{"formula": "monoclinic C6H2F4", "sg": "P21/c", "xc": "rVV10", "electron effective mass [m0]": 2.46}
{"formula": "cubic Sr3PbO4", "sg": "Pm-3m", "xc": "PBEsol+U", "V/N [Å^3/atom]": 16.9}
{"formula": "monoclinic Hf3SSe3Te2", "sg": "Cm", "case": "uniaxial [010] strain of -2.25%, laterally clamped", "xc": "r2SCAN+rVV10", "electronic density of states near the Fermi level (within about 0.2 eV) [states/eV per atom]": 0.086, "strain energy Es [meV/atom]": 5.173, "σ_uniaxial (tensile > 0) [GPa]": -2.506}
{"formula": "tetragonal Pb2AlBiO6", "sg": "I4/m", "xc": "LDA", "calculated direct gap Eg,dir [eV]": 0.946}
{"formula": "rhombohedral ordered Cd0.25Zn0.75O", "sg": "R-3m", "case": "(0001) plane strained biaxially by +2%, remaining dimensions unchanged", "xc": "HSE06", "threshold energy for strong absorption (10 per micrometer) [eV]": 3.452, "reflectance R at λ = 589 nm [%]": 14.36, "n at 589 nm": 2.220, "extinction coefficient k at 589 nm": 0.001, "n at 193 nm": 2.245, "extinction coefficient k at 193 nm": 0.710}
{"formula": "triclinic C6H12P2O8", "sg": "P-1", "xc": "r2SCAN+D3(BJ)", "electron effective mass [m0]": 1.54}
{"formula": "cubic CoPd7", "sg": "Fm-3m", "xc": "HSE12", "calculated band gap [eV]": 0.00}
{"formula": "monoclinic La2Fe2SiGe3", "sg": "Pm", "xc": "r2SCAN", "V/N [Å^3/atom]": 18.8}
{"formula": "Ti6InSn", "sg": "Pm-3", "xc": "PBEsol+DMFT", "calculated band gap [eV]": 0.00}
{"formula": "Sb2Ga2Se3Te3", "sg": "P2/m", "xc": "rev-vdW-DF2", "calculated band gap [eV]": 0.00}
{"formula": "orthorhombic LiAgCuTaTe4", "sg": "P222", "xc": "PET-OMAD-S (machine-learned potential)", "formation enthalpy [eV per atom]": -0.32}
{"formula": "monoclinic C2H6Zn", "sg": "P21/c", "case": "under 1 GPa pressure", "xc": "HSE06+D3(BJ)", "calculated direct gap Eg,dir [eV]": 5.608}
{"formula": "monoclinic CH5NO2", "sg": "Pc", "xc": "rVV10", "remark": "doubtful: two programs disagree under rVV10", "V/N [Å^3/atom]": 8.8}
{"formula": "tetragonal AgInTe2", "sg": "I-42d", "case": "under 4 GPa pressure", "xc": "MACE-MPA-0 (machine-learned potential)", "V/N [Å^3/atom]": 32.1, "lab value": "AgInTe2 (I-42d) at ambient pressure: volume = 33.02 Å³/atom (diffraction)"}
{"formula": "tetragonal MgNi2O4", "sg": "I41/a", "case": "magnetic ordering: ferromagnetic", "xc": "LDA", "electronic density of states near the Fermi level (within about 0.4 eV) [states/eV per atom]": 0.398, "near-EF spin polarization [%]": 64.49, "highest spin moment of any atom [μ_B]": 0.715}
{"formula": "monoclinic AlVNb2O8", "sg": "Cm", "case": "antiferromagnetic order between adjacent (001) planes", "xc": "PBEsol", "magnetization M [μ_B/atom]": 0.00}